First-principles data

Q: What does revPBE give for cubic Gd₃Ga₅O₁₂ (space group Ia-3d, No. 230)?
A: The volume per atom is 12.5 A^3/atom.
Experiment gives it a volume of 11.87 Å³/atom (diffraction).